Computed values

Q: What does DFT (LDA) give for AgCu5Sn2 (Pm) (-0.75% uniaxial deformation along [100])?
A: The volume is 14.1 Å³ per atom.

Q: What does DFT (LDA) give for TaTi2C2Si (P-6m2) (-0.8% uniaxial deformation along [11-20])?
A: The volume is 11.7 Å³ per atom.

Task: estimate the revPBE result for B1 scandium nitride ((001)-plane biaxial strain: +2.4%).
Answer: volume 12.0 Å³ per atom
Experiment gives unstrained ScN (Fm-3m) a volume of 10.94 Å³/atom (diffraction).

Task: estimate the DFT-PBEsol result for Ti2MoPtSi4 (Pm).
Answer: volume 14.4 Å³ per atom

Q: What does SevenNet-l3i5 (machine-learned potential) give for BaSrHf2O6 (P4/mmm) (P4/mmm atomic arrangement with 67% mixed pairs)?
A: The volume is 14.5 Å³ per atom.

Q: What does SevenNet-0 (machine-learned potential) give for Cd3PBi (Cmme) (under 1 GPa pressure) (remark: doubtful: it relaxed to a cell whose proportions differ from the given one's by over 8%)?
A: The volume is 26.4 Å³ per atom.

Task: estimate the DFT-PBE result for Ti2IrNiSi2 (P21/m) (+1.5% uniaxial deformation along [001]).
Answer: volume 14.0 Å³ per atom

Q: What does DFT-PBEsol give for Li3AgF4 (R-3m)?
A: The volume is 9.4 Å³ per atom.